First-principles data

Heusler TiCo₂Al (Fm-3m)
functional: DFT-LDA
calculated band gap: 0.0 eV

Sc₃Cu₄Sn₂ (P31m), neutral scandium vacancy, supercell size: 27 atoms
functional: r2SCAN meta-GGA
density of states within about 0.4 eV of the Fermi level: 0.571 states/eV per atom

Sb₂SSeI₂ (Pm)
functional: rVV10
lowest optical phonon at the zone centre (negative if imaginary): 41.10 cm⁻¹

Ti₂Ta, film with its surfaces parallel to the (10-11) planes, roughly 9 Å in thickness, outermost Ti sites occupied by Sc
functional: N12-SX
calculated band gap: 0.0 eV

Ge₅Te₆ (C2/m), antimony dopant on a germanium site (site 1 of 3), 1/15 substitution
functional: HSE06 hybrid DFT
substitution energy: -0.3 eV

MgY₂(001) slab (Cmcm), 5.4 Å slab
functional: r2SCAN meta-GGA
density of states within about 0.2 eV of the Fermi level: 1.245 states/eV per atom

Pt₃RhAl₄ (Im-3m)
functional: r2SCAN meta-GGA
density of states within about 0.4 eV of the Fermi level: 0.431 states/eV per atom

Si₃Ge₂C (Cmc2₁)
functional: r2SCAN meta-GGA
calculated band gap: 1.1 eV

AgZnAsO4 (I-4)
functional: HSE06 hybrid DFT
formation energy: -1.2 eV per atom

Ba2LaNbO6 (C2/m), Ir substituting for Nb, 1 in 4
functional: rev-vdW-DF2
remark: doubtful: differences from other cells or methods may come from unequal k-meshes, smearings or other settings
largest spin moment on one atom: 1.120 μB

RbNa₂Au₃Bi₂ (R-3m)
functional: DFT (PBEsol)
formation energy: -0.3 eV per atom

Cd₄Hg₂S₅Se (P3m1), aluminum dopant on a mercury site (next to 1 S and 3 Se), 1/6 substitution
functional: vdW-DF-cx
calculated widest gap near the Fermi level: 0.376 eV
calculated gap between filled and empty levels: 0.000 eV

YbTl3 (Pm-3m), (111) surface, 8.2 Å film
functional: HSEsol
work function: 3.6 eV

WRu₃CoSi₅(110) slab (P4mm), 8.2 Å slab
functional: HISS
remark: doubtful: it includes the strain energy of another functional's geometry
surface energy: 1.6 J/m²

TiMo₈(100) slab (C2/m), 12.0 Å slab
functional: r²SCAN+SOC
work function: 3.9 eV

SrCa₂Zn₂Ga₂(11-20) slab (R-3m), 6.7 Å slab
functional: r2SCAN meta-GGA
density of states within about 0.2 eV of the Fermi level: 0.792 states/eV per atom

AuCoS₂(010) slab (P2/c), 13.2 Å slab
functional: DFT-LDA
work function: 5.2 eV

ZrInSeS (R3m), hafnium dopant on a zirconium site, 1/7 substitution
functional: rev-vdW-DF2
remark: doubtful: the cells may differ in a second way, such as a distortion that only some of them made, so their differences needn't come from the stated change
density of states within about 0.4 eV of the Fermi level: 0.395 states/eV per atom

rhombohedral Bi (R-3m), Ni substituting for Bi, 1 in 32
functional: DFT (PBEsol)
remark: doubtful: it relaxed to a cell whose proportions differ from the given one's by over 8%
density of states within about 0.4 eV of the Fermi level: 0.413 states/eV per atom

Al₄P₃As (Amm2), neutral arsenic vacancy, supercell size: 32 atoms
functional: v2-sregTM
net spin moment of the cell: 0.999 μB
largest spin moment on one atom: 0.063 μB

Y₆ZnTe₃S₂ (C2/m), phosphorus dopant on a sulfur site, 1/6 substitution
functional: BEEF-vdW
density of states within about 0.4 eV of the Fermi level: 0.439 states/eV per atom

UReB3 (P63/mmc), Sr substituting for U, 1 in 6
functional: HISS
density of states within about 0.4 eV of the Fermi level: 0.194 states/eV per atom

MgZn₂O₃ (Pm), mercury dopant on a zinc site (site 4 of 4), 1/16 substitution
functional: HSE06 hybrid DFT
remark: doubtful: it includes the strain energy of another functional's geometry
substitution energy: 3.1 eV

In₅S₇(110) slab (C2/m), 10.8 Å slab
functional: DFT (PBEsol)
surface energy: 0.4 J/m²

Y4InS2 (P21/m)
functional: r2SCAN meta-GGA
lattice constant a: 3.956 Å
lattice constant b: 13.53 Å
lattice constant c: 6.869 Å

RuRhGa₂ (P4/mmm)
functional: PBEsol+DMFT
largest lasting moment of a d shell in the paramagnet: 0.068 μB
largest instantaneous moment of a d shell: 1.439 μB

Au₃Ag₇ (C2/m)
functional: DFT (PBEsol)
remark: doubtful
density of states within about 0.2 eV of the Fermi level: 0.224 states/eV per atom

Sc₆Ga₂O (Fm-3m), neutral scandium vacancy, supercell size: 36 atoms
functional: mBEEF
density of states within about 0.4 eV of the Fermi level: 0.939 states/eV per atom

Ca4Cu (P-421c)
functional: HSE06 hybrid DFT
formation energy: 0.0 eV per atom

LaSb₂ (lanthanum diantimonide) (P2₁/c)
functional: WC
remark: doubtful: it includes the strain energy of another functional's geometry
formation energy: -0.9 eV per atom
measured: LaSb2 (Cmce): formation enthalpy -276 kJ/mol (300 K, direct-reaction isoperibol calorimetry)

Ga13Pb2Al10N25 (P1), middle pair
functional: PET-OMat-S (machine-learned potential)
interaction energy of the pair (negative for attraction): 0.661 eV

Hf₄Fe, film with its surfaces parallel to the (100) planes, roughly 12 Å in thickness, outermost Hf sites occupied by Zr
functional: DFT (PBEsol)
calculated band gap: 0.0 eV